First-principles data

Li5NpO6 [C2/m] by HSE06 => calculated smallest direct band-gap energy E_g,dir 2.97 eV, bandgap calculated with spin–orbit coupling (SOC) 2.74 eV, calculated lowest direct bandgap including spin-orbit interaction 2.75 eV
GdAl3(BO3)4 [C2] by HSE06 => calculated smallest direct band-gap energy E_g,dir 7.10 eV; vs experiment: GdAl3(BO3)4 (R32): optical gap = 7.08 eV (UV transmission cut-off edge)
SrTe [P6₃/mmc] by HSE06 => calculated smallest direct band-gap energy E_g,dir 2.88 eV, bandgap calculated with spin–orbit coupling (SOC) 2.30 eV, calculated lowest direct bandgap including spin-orbit interaction 2.57 eV; vs experiment: SrTe (Fm-3m): smallest direct gap = 3.6 eV (optical spectroscopy)
SnSe [Cmcm] by HSE06 => calculated smallest direct band-gap energy E_g,dir 1.32 eV, bandgap calculated with spin–orbit coupling (SOC) 0.76 eV, calculated lowest direct bandgap including spin-orbit interaction 1.28 eV; vs experiment: SnSe (orthorhombic (GeS-type, Pnma)): smallest direct gap = 1.07 eV (single crystal, 20 K, photoreflectance); SnSe (phase not stated): band gap = 0.9 eV (indirect, bulk)
GdPbF₅ [C2/c] by HSE06 => calculated smallest direct band-gap energy E_g,dir 6.69 eV, bandgap calculated with spin–orbit coupling (SOC) 6.02 eV
Li2AgCl3 [Fdd2] by HSE06 => calculated smallest direct band-gap energy E_g,dir 4.66 eV, bandgap calculated with spin–orbit coupling (SOC) 4.62 eV
KTh₂P₃O₁₂ [C2/c] by HSE06 => calculated smallest direct band-gap energy E_g,dir 7.03 eV, bandgap calculated with spin–orbit coupling (SOC) 7.05 eV, calculated lowest direct bandgap including spin-orbit interaction 7.05 eV
SnAg₂SrSe₂S₂ [C2] by r2SCAN+rVV10 => calculated smallest direct band-gap energy E_g,dir 0.81 eV, bandgap calculated with spin–orbit coupling (SOC) 0.33 eV
CsYSiS4 [P21] by r2SCAN+rVV10 => calculated smallest direct band-gap energy E_g,dir 3.26 eV
CrTl₃Rb₃Cl₈ [C2/m] by HSE06 => calculated smallest direct band-gap energy E_g,dir 3.19 eV, bandgap calculated with spin–orbit coupling (SOC) 3.14 eV
K₂SO₃ [P-3m1] by HSE06 => calculated smallest direct band-gap energy E_g,dir 6.56 eV, bandgap calculated with spin–orbit coupling (SOC) 6.38 eV
C₁₇H₁₂ClNO [P-1] by r2SCAN+rVV10 => calculated smallest direct band-gap energy E_g,dir 2.89 eV
Al₂Ba₃P₄ [C2/c] by HSE06 => calculated smallest direct band-gap energy E_g,dir 1.76 eV, bandgap calculated with spin–orbit coupling (SOC) 1.76 eV
La3Fe2Cr2CmO12 [Pmm2] by r2SCAN+U => calculated smallest direct band-gap energy E_g,dir 2.39 eV, bandgap calculated with spin–orbit coupling (SOC) 2.38 eV
NpCu₂Cs₃Cl₉ [P-3m1] by r2SCAN+U+rVV10 => calculated smallest direct band-gap energy E_g,dir 0.51 eV, bandgap calculated with spin–orbit coupling (SOC) 0.40 eV
C₁₂H₁₀Cl₂N₂Zn [P-1] by r2SCAN+rVV10 => calculated smallest direct band-gap energy E_g,dir 2.30 eV
V₂S₃ [P2₁/m] by HSE06 => calculated smallest direct band-gap energy E_g,dir 1.24 eV
HfNp₂Na₂S₆ [C2/m] by HSE06 => calculated smallest direct band-gap energy E_g,dir 1.62 eV
MnSbO4 [Cmmm] by HSE06 => calculated smallest direct band-gap energy E_g,dir 3.50 eV, bandgap calculated with spin–orbit coupling (SOC) 3.42 eV
HgBiO₂Cl [P2₁/m] by HSE06 => calculated smallest direct band-gap energy E_g,dir 3.26 eV, bandgap calculated with spin–orbit coupling (SOC) 3.06 eV, calculated lowest direct bandgap including spin-orbit interaction 3.22 eV
Ac₂TbNa₃S₆ [C2/m] by HSE06 (remark: 4f levels left out) => calculated smallest direct band-gap energy E_g,dir 3.54 eV, bandgap calculated with spin–orbit coupling (SOC) 3.39 eV, calculated lowest direct bandgap including spin-orbit interaction 3.51 eV
CaSe [P6₃/mmc] by HSE06 => calculated smallest direct band-gap energy E_g,dir 3.50 eV, bandgap calculated with spin–orbit coupling (SOC) 3.03 eV, calculated lowest direct bandgap including spin-orbit interaction 3.35 eV; vs experiment: CaSe (NaCl structure, Fm-3m): smallest direct gap = 4.9 eV (2 K, at X); CaSe (phase not stated): band gap = 3.85 eV (2 K, indirect, X-Γ)
SnSr₂BaO₅ [Immm] by HSE06 => calculated smallest direct band-gap energy E_g,dir 4.40 eV, bandgap calculated with spin–orbit coupling (SOC) 4.32 eV, calculated lowest direct bandgap including spin-orbit interaction 4.41 eV
K₂SnAs₂O₈ [P-3] by HSE06 => calculated smallest direct band-gap energy E_g,dir 5.09 eV, bandgap calculated with spin–orbit coupling (SOC) 5.03 eV, calculated lowest direct bandgap including spin-orbit interaction 5.08 eV
B-Nb2O5 [C2/c] by GW (G0W0@r2SCAN) => calculated smallest direct band-gap energy E_g,dir 4.31 eV, quasi-particle pole strength at the valence band top 0.74, Z factor at the conduction band edge 0.78, bandgap calculated with spin–orbit coupling (SOC) 4.16 eV, calculated lowest direct bandgap including spin-orbit interaction 4.31 eV; vs experiment: Nb2O5 (orthorhombic, Pbam): band gap = 3.5 eV; Nb2O5 (phase not stated): band gap = 3.4 eV (n-type)
C₅H₇N₃O₂S [P2₁/c] by HSE06 => calculated smallest direct band-gap energy E_g,dir 4.65 eV, bandgap calculated with spin–orbit coupling (SOC) 4.65 eV
PtMgY₂O₆ [P2₁/c] by HSE06 => calculated smallest direct band-gap energy E_g,dir 3.96 eV, bandgap calculated with spin–orbit coupling (SOC) 3.89 eV, calculated lowest direct bandgap including spin-orbit interaction 3.89 eV
BeAcH₅ [R-3c] by HSE06 => calculated smallest direct band-gap energy E_g,dir 3.72 eV, bandgap calculated with spin–orbit coupling (SOC) 3.03 eV, calculated lowest direct bandgap including spin-orbit interaction 3.72 eV
VMg₂SbO₆ [R3] by HSE06 => calculated smallest direct band-gap energy E_g,dir 3.25 eV, bandgap calculated with spin–orbit coupling (SOC) 3.21 eV
NpLi₅N₄ [Immm] by HSE06 => calculated smallest direct band-gap energy E_g,dir 1.95 eV, bandgap calculated with spin–orbit coupling (SOC) 1.50 eV, calculated lowest direct bandgap including spin-orbit interaction 1.72 eV
AgInF6 [R-3] by HSE06 => calculated smallest direct band-gap energy E_g,dir 2.88 eV
CoPO₄ [Pc] by r2SCAN+U => calculated smallest direct band-gap energy E_g,dir 1.38 eV